{"compound": "Ni3Sn2BiSb", "space_group": "Cm", "system": "1 + 1 superlattice", "method": "PET-OMat-S (machine-learned potential)", "average volume per atom [A^3/atom]": 19.1}
{"compound": "HgZnSeTe", "space_group": "P3m1", "method": "PBEsol", "average volume per atom [A^3/atom]": 28.2}
{"compound": "HfZrTi2Si4", "space_group": "Pm", "system": "1 + 1 superlattice", "method": "PBEsol", "average volume per atom [A^3/atom]": 15.8}
{"compound": "CdHgZn2Te4", "space_group": "P3m1", "system": "1 + 1 superlattice", "method": "LDA", "average volume per atom [A^3/atom]": 30.4}
{"compound": "BaSrHfZrO6", "space_group": "P4/mmm", "system": "2 + 2 superlattice", "method": "PET-OMat-S (machine-learned potential)", "average volume per atom [A^3/atom]": 14.7}
{"compound": "HfZrSeSTe2", "space_group": "Pm", "system": "1 + 1 superlattice", "method": "LDA", "average volume per atom [A^3/atom]": 24.8}
{"compound": "RbKCl2", "space_group": "P4/mmm", "system": "1 + 1 superlattice", "method": "LDA", "average volume per atom [A^3/atom]": 25.5}
{"compound": "LiLaCdSb2", "space_group": "Pmmm", "method": "r2SCAN", "average volume per atom [A^3/atom]": 26.3}
{"compound": "Al2LaYO6", "space_group": "R32", "system": "1 + 1 superlattice", "method": "MACE-MPA-0 (machine-learned potential)", "average volume per atom [A^3/atom]": 10.8}
{"compound": "Pt2NiPdSi2", "space_group": "P-4m2", "system": "1 + 1 superlattice", "method": "MACE-MPA-0 (machine-learned potential)", "average volume per atom [A^3/atom]": 14.9}
{"compound": "ordered In0.5Ga0.5Sb", "space_group": "P-4m2", "system": "3 + 3 superlattice", "method": "PET-OMat-S (machine-learned potential)", "average volume per atom [A^3/atom]": 33.2}
{"compound": "SrNaInHg", "space_group": "P4/nmm", "system": "1 + 1 superlattice", "method": "PBE", "average volume per atom [A^3/atom]": 30.2}
{"compound": "Zr2HfCN2", "space_group": "I4/mmm", "method": "PBE", "average volume per atom [A^3/atom]": 12.3}
{"compound": "zinc-blende Si0.5Ge0.5", "space_group": "F-43m", "system": "1 + 1 superlattice", "method": "SevenNet-0 (machine-learned potential)", "average volume per atom [A^3/atom]": 21.9}
{"compound": "WMoSe2S2", "space_group": "P3m1", "system": "4 + 4 superlattice", "method": "r2SCAN+rVV10", "average volume per atom [A^3/atom]": 19.3}
{"compound": "HgZnSiSe4", "space_group": "I-4", "method": "PET-OMAD-S (machine-learned potential)", "average volume per atom [A^3/atom]": 24.1}
{"compound": "PbGeSn2S2Se2", "space_group": "P4/mmm", "system": "1 + 1 superlattice", "method": "PET-OMat-S (machine-learned potential)", "average volume per atom [A^3/atom]": 25.9}
{"compound": "NaLiTe", "space_group": "P4/nmm", "method": "LDA", "average volume per atom [A^3/atom]": 23.3, "lab value": "NaLiTe (Pnma): volume = 25.07 Å³/atom (diffraction)"}
{"compound": "Pt2NiPdGe4", "space_group": "Pm", "system": "2 + 2 superlattice", "method": "PET-OMat-S (machine-learned potential)", "average volume per atom [A^3/atom]": 16.0}
{"compound": "Co2Ni2SiGe3", "space_group": "Pm", "system": "1 + 1 superlattice", "method": "PBE", "average volume per atom [A^3/atom]": 13.1}
{"compound": "LiCdB2", "space_group": "P-6m2", "system": "1 + 1 superlattice", "method": "PBEsol", "average volume per atom [A^3/atom]": 12.1}
{"compound": "BaSrTi2O6", "space_group": "Pmm2", "system": "1 + 1 superlattice", "method": "revPBE", "average volume per atom [A^3/atom]": 13.1}
{"compound": "Hf2Zr2H7O", "space_group": "Pm", "system": "2 + 2 superlattice", "method": "PBE", "average volume per atom [A^3/atom]": 9.4}
{"compound": "orthorhombic SiS2", "space_group": "Ibam", "method": "PBEsol+D3(BJ)", "remark": "doubtful: it relaxed to a cell whose proportions differ from the given one's by over 8%", "average volume per atom [A^3/atom]": 21.9, "lab value": "volume = 24.65 Å³/atom (diffraction)"}
{"compound": "CoPdPtNi2", "space_group": "Pc", "system": "2 + 2 superlattice", "method": "PBEsol", "average volume per atom [A^3/atom]": 12.4}
{"compound": "CdZnSeS", "space_group": "R3m", "method": "PBEsol", "average volume per atom [A^3/atom]": 23.5}
{"compound": "NiPtFe2", "space_group": "P4/mmm", "system": "3 + 3 superlattice", "method": "SevenNet-0 (machine-learned potential)", "average volume per atom [A^3/atom]": 12.6}
{"compound": "InGaSbBi", "space_group": "R3m", "system": "2 + 2 superlattice", "method": "PBEsol", "average volume per atom [A^3/atom]": 33.2}
{"compound": "Cd4S2TeSe", "space_group": "P-4m2", "system": "1 + 1 superlattice", "method": "PBEsol", "average volume per atom [A^3/atom]": 27.9}
{"compound": "InGaAl2P4", "space_group": "R3m", "system": "1 + 1 superlattice", "method": "SevenNet-l3i5 (machine-learned potential)", "average volume per atom [A^3/atom]": 22.1}
{"compound": "Hf2GeSiO8", "space_group": "Cmmm", "method": "PBEsol", "average volume per atom [A^3/atom]": 10.5}
{"compound": "SiC3", "space_group": "P-4m2", "method": "PBEsol", "average volume per atom [A^3/atom]": 8.1}